Calculated properties

Task: estimate the mBEEF result for HfRuIrAl [F-43m].
Answer: calculated direct gap Eg,dir 0.321 eV

Q: What does DFT-HSE06 give for rhombohedral ordered CdSe0.2Te0.8 [No. 160] (-1% biaxial strain in the (0001) plane)?
A: The calculated direct gap Eg,dir is 1.218 eV, the E_strained − E_unstrained is 1.612 meV per atom and the mean in-plane normal stress in the tension-positive convention is -0.765 GPa.
Experiment gives unstrained CdSe0.2Te0.8 (alloy, F-43m) a band gap of 1.43 eV (photoluminescence).

Task: estimate the DD-PBE0 result for trigonal HfSn2SSe5 [No. 156].
Answer: calculated direct gap Eg,dir 1.599 eV

Q: What does rSCAN give for trigonal SrAl2C2 [No. 164]?
A: The calculated direct gap Eg,dir is 1.688 eV.